Computed values

B11 TiAu in P4/nmm, +2.25% shear strain between [110] and [001]
functional: PBEsol
remark: without LO-TO splitting
highest optical phonon frequency at Γ: 292 cm-1

ZrSc$_2$CdO in P4/mmm
functional: LDA
cell volume per atom: 16.6 A^3/atom

AlCuAg in P$\bar{6}$m2
functional: SevenNet-0 (machine-learned potential)
G$_H$: 22.56 GPa
E$_{VRH}$: 63.40 GPa
elastic modulus C$_{11}$: 159.4 GPa
elastic modulus C$_{12}$: 106.0 GPa
elastic modulus C$_{13}$: 81.59 GPa
elastic modulus C$_{33}$: 148.2 GPa

AlLu$_3$O in Pm$\bar{3}$m
functional: r2SCAN+rVV10
average DOS within approximately ±0.4 eV of the Fermi level: 0.598 states/eV per atom

Ag$_2$V in Cmcm
functional: BLYP
remark: not the ground state; doubtful: it includes the strain energy of another functional's geometry
formation energy per atom: 0.44 eV per atom

CsO in Immm
functional: PBEsol
remark: without LO-TO splitting
highest optical phonon frequency at Γ: 837 cm-1
observed: highest zone-centre phonon 742 cm⁻¹ (by Raman scattering)

PbAu$_2$BaTe$_4$ in I222
functional: HSE06
calculated minimum vertical band gap: 0.166 eV
G$_H$: 7.97 GPa
E$_{VRH}$: 21.06 GPa
polycrystalline Poisson's ratio ν (Hill average): 0.322
v$_L$ (polycrystal): 2.057 km s⁻¹
transverse elastic wave velocity in the polycrystal: 1.054 km s⁻¹

IrNiGe4 in P4/mmm
functional: PBEsol
average DOS within approximately ±0.2 eV of the Fermi level: 0.303 states/eV per atom
G$_H$: 33.03 GPa
E$_{VRH}$: 91.86 GPa
elastic modulus C$_{11}$: 180.9 GPa
elastic modulus C$_{12}$: 113.2 GPa
elastic modulus C$_{13}$: 122.0 GPa

AlInHg$_2$Br$_4$ in Cm
functional: PBEsol
remark: doubtful
electron effective mass m*: 0.49 mₑ

AlGaNP in Cc
functional: PBEsol
remark: doubtful
reciprocal of the direction-averaged inverse hole effective mass: 0.398 mₑ

ordered In$_{0.2}$Ga$_{0.8}$P in Imm2
functional: PBEsol
cell volume per atom: 21.1 A^3/atom

AlGa$_5$PAs$_5$ in P3m1
functional: r2SCAN+SOC
calculated energy band gap: 1.02 eV